CoPS in Pmn2_1
functional: DFT-r2SCAN
density: 5.019 g/cm³
average nearest-neighbour interatomic distance: 2.190 angstrom
cell length a: 3.373 angstrom
cell parameter along the b axis: 4.440 angstrom
unit-cell parameter c: 5.390 angstrom
mean distance between the phosphorus site and the 4 closest atoms: 2.213 angstrom
lab value: CoPS (pyrite-type derivative): density 5.08 g/cm³ (298 K, tetragonal, X-ray density)

ordered Sn0.5Ge2.5N4 in F-43m
functional: DFT-PBEsol
C44: 193.7 GPa
ν (Hill average): 0.241
empirically estimated Vickers hardness: 20.74 GPa
longitudinal wave speed cL in a polycrystal: 7.754 km s⁻¹
polycrystalline shear wave velocity: 4.529 km s⁻¹
Debye temperature from elastic wave velocities: 682.5 K

AlFeLa2O6 in I4/m
functional: PBEsol+U
remark: not the ground state
magnetization M: 0.5 μB/atom

Ti6O in Cmmm
functional: DFT-PBEsol
λep: 0.352
300 K electron mean free path: 3.859 nm

monoclinic TaBiBa2O6
functional: DFT-PBEsol
remark: without LO-TO splitting
highest-frequency Γ mode without LO–TO splitting: 761 cm⁻¹

IrLa2Te in R-3m
functional: PET-OMat-S (machine-learned potential)
atomic volume: 31 Å³/atom

Zr2CN in Pmmn
functional: DFT-PBEsol
λep: 0.377
300 K electron mean free path: 10.69 nm

TiZrHf2S8 in Pm
functional: vdW-DF
hole eff. mass (directional harmonic avg.): 0.361 m₀

Sc2TiN in Immm
functional: DFT-PBEsol
DOS near EF (about ±0.2 eV): 0.844 states/eV per atom
mean carrier speed at the Fermi energy: 2.345 10⁵ m/s
polycrystalline shear modulus in the Voigt-Reuss-Hill approximation: 51.96 GPa
Hill Young's modulus EH: 133.7 GPa
ν (Hill average): 0.286
longitudinal wave speed cL in a polycrystal: 6.736 km s⁻¹

HfRh3B in Pm-3m
functional: DFT-PBEsol
atomic volume: 14 Å³/atom

PtSnHfSe5S in P1
functional: r2SCAN+rVV10
density: 6.860 g/cm³
average nearest-neighbour interatomic distance: 2.514 angstrom
cell length a: 6.240 angstrom
cell parameter along the b axis: 6.363 angstrom
unit-cell parameter c: 6.380 angstrom
average distance d_avg from S to the 3 nearest atoms: 2.513 angstrom

AlCd2CuS4 in I-4
functional: DFT-PBEsol
atomic volume: 21 Å³/atom

VCsN2 in Fd-3m
functional: DFT-HSE06
calculated Eg^dir: 1.317 eV

Fe5Mn in F-43m, under 5 GPa pressure
functional: CHGNet 0.3.0 (machine-learned potential)
frequency of the lowest Γ-point optical mode (negative values denote imaginary frequencies): -92.94 cm⁻¹

In2ZnSc in P4/mmm
functional: DFT-PBEsol
C13: 48.05 GPa
C33: 133.6 GPa
C44: 50.82 GPa
direction-averaged Drude plasma frequency: 5.273 eV
in-plane Drude plasma frequency: 5.263 eV
Drude ħω_p (c-axis component): 5.292 eV

Au2ScBa in P4/mmm
functional: HSE12s+SOC
DOS near EF (about ±0.2 eV): 0.646 states/eV per atom
mean carrier speed at the Fermi energy: 4.431 10⁵ m/s

InPdNi2 in P4/mmm
functional: SevenNet-l3i5 (machine-learned potential)
frequency of the lowest Γ-point optical mode (negative values denote imaginary frequencies): 112.6 cm⁻¹

Ni4InGe3 in Im-3m, on the lattice of Ni4AlGe3
functional: mBEEF
DOS near EF (about ±0.2 eV): 0.366 states/eV per atom
maximum site-projected spin moment: 0.000 μB

Na2CdZrO4 in I-4
functional: optB86b-vdW
electron band mass: 0.56 m₀

AlGa2N2Sb in P3m1
functional: DFT-PBEsol
atomic volume: 16 Å³/atom

ordered ZnSe0.5Te0.5 in R3m
functional: DFT-PBEsol
E_form: -0.5 eV atom⁻¹

CdCu2GeSe4 in I-4, constrained to the Cu2ZnGeSe4 lattice
functional: DFT (LDA)
remark: without LO-TO splitting
highest-frequency Γ mode without LO–TO splitting: 276 cm⁻¹
lab value: unstrained CdCu2GeSe4 (Pmn21): highest zone-centre phonon 277 cm⁻¹ (powder, 295 K, micro-Raman)

Cs2MgGeTe4 in I-42m
functional: DFT-r2SCAN
calculated Eg^dir: 1.491 eV

KRbSeS in P3m1
functional: DFT-r2SCAN
remark: without LO-TO splitting
highest-frequency Γ mode without LO–TO splitting: 358 cm⁻¹